Compound & Space group & Functional & K$_0$ [GPa] & observed \\
\hline
Ca$_2$Pd$_3$O$_8$ & C2/m & r2SCAN+rVV10 & 133 & - \\
CoPd$_2$ & Immm & DFT-r2SCAN & 174 & - \\
Tl$_3$AsS$_3$ & R3m & r2SCAN+rVV10 & 26 & - \\
Sn$_3$WO$_6$ & P1 & DFT-r2SCAN & 6 & - \\
Ba2Zr3S8 & C2/m & DFT-r2SCAN & 52 & - \\
ordered Ga$_{0.25}$Al$_{0.75}$P & P$\bar{4}$3m & DFT-r2SCAN & 90 & - \\
CaRhCu & Imma & DFT-r2SCAN & 106 & - \\
Ir3Zn5 & Cmmm & DFT-r2SCAN & 194 & - \\
PtTl$_2$ & I4/mcm & DFT-r2SCAN & 75 & - \\
Cr2SiO4 & Fddd & r2SCAN+rVV10 & 128 & bulk modulus 94.7 GPa (single crystal, high-pressure single-crystal X-ray diffraction to 9.2 GPa) \\
TiW$_7$ & P4/mmm & DFT-r2SCAN & 291 & - \\
CsDyS2 & P63/mmc & DFT-r2SCAN & 46 & - \\